HSE06 hybrid DFT predicts that Ni2TiO4 in Fd-3m has a formation energy of -2.23 eV/atom.
r2SCAN meta-GGA gives Zr4Pt2N in Fd-3m a formation energy of -1.31 eV/atom.
r2SCAN meta-GGA predicts that BeCd4Se5 in I-4, No. 82 has a formation energy of -0.78 eV/atom.
r2SCAN meta-GGA gives AlIrMgLi in F-43m, No. 216 a formation energy of -0.59 eV/atom.
GGA-PBEsol gives Nb5HfC6 in C2/m, No. 12 a formation energy of -0.69 eV/atom.
r2SCAN meta-GGA predicts that MgPd14In in P4/mmm has a formation energy of -0.25 eV/atom.
r2SCAN meta-GGA gives Pt3PdCo2 in P4/mmm, No. 123 a formation energy of -0.13 eV/atom.
r²SCANh predicts that Zn16PbGe8Si7N32 in P1, No. 1 has a formation energy of -0.57 eV/atom.
r2SCAN meta-GGA gives Ga2Zn3Ca3 in Cmcm, No. 63 a formation energy of -0.42 eV/atom.
r2SCAN meta-GGA gives CaSiAsP in I212121 a formation energy of -0.74 eV/atom.
OFR2 gives CuPd3 in I4/mmm, No. 139 a formation energy of -0.06 eV/atom.
r2SCAN meta-GGA gives Rh3BaSi2 in Imma, No. 74 a formation energy of -0.88 eV/atom.
r²SCAN+rVV10 gives SnCu2Tl2S4 in Ibam, No. 72 a formation energy of -0.42 eV/atom.
r²SCAN+rVV10 predicts that Ti5LiTe10 in P-1, No. 2 has a formation energy of -0.87 eV/atom.
r2SCAN meta-GGA gives MoV7Ag8F48 in P-1, No. 2 a formation energy of -2.53 eV/atom.
r²SCAN+rVV10 predicts that Y6GaSe5 in C2/m has a formation energy of -1.89 eV/atom.
r2SCAN meta-GGA gives G-phase Ni16Hf6Si7 a formation energy of -0.79 eV/atom.
r2SCAN meta-GGA predicts that PoO2 in Fm-3m, No. 225 has a formation energy of -1.02 eV/atom. In experiments on it, the formation enthalpy is -60 kcal/mol (298 K).
r2SCAN meta-GGA gives YNiCu in Pmma a formation energy of -0.28 eV/atom.
HSE06 hybrid DFT gives zircon-type CrTmO4 a formation energy of -2.60 eV/atom.
r²SCANh predicts that Zn16Si8O31Te in P1, No. 1 has a formation energy of -2.17 eV/atom.
r²SCAN+rVV10 gives Sc3CO2 in Immm a formation energy of -2.61 eV/atom.
r2SCAN meta-GGA gives Ir3Zr5Y2 in Cmc2_1, No. 36 a formation energy of -0.69 eV/atom.
r2SCAN meta-GGA gives Sc15ErSr16O40 in Cm, No. 8 a formation energy of -3.43 eV/atom.
r2SCAN meta-GGA gives AgCa in Pm-3m, No. 221 a formation energy of -0.28 eV/atom. Experiment gives AgCa (Cmcm) a formation enthalpy of -56 kJ/mol, or -0.29 eV per atom (by solution calorimetry).
r2SCAN meta-GGA gives Ir4MgBa5O18 in P1, No. 1 a formation energy of -1.81 eV/atom.
r2SCAN meta-GGA predicts that low-temperature Ir2LaSi2 has a formation energy of -1.12 eV/atom.
r2SCAN meta-GGA gives CuCa2Ge in P2_1/m, No. 11 a formation energy of -0.46 eV/atom.
r2SCAN meta-GGA gives GdHg2 in P6/mmm a formation energy of -0.49 eV/atom.
r2SCAN meta-GGA predicts that InBa in Pm-3m, No. 221 has a formation energy of -0.53 eV/atom.
r2SCAN meta-GGA gives Pd2AuHg in Fm-3m a formation energy of -0.20 eV/atom.
HSE06 hybrid DFT gives SnCdCu2Te4 in I-42m, No. 121 a formation energy of -0.35 eV/atom.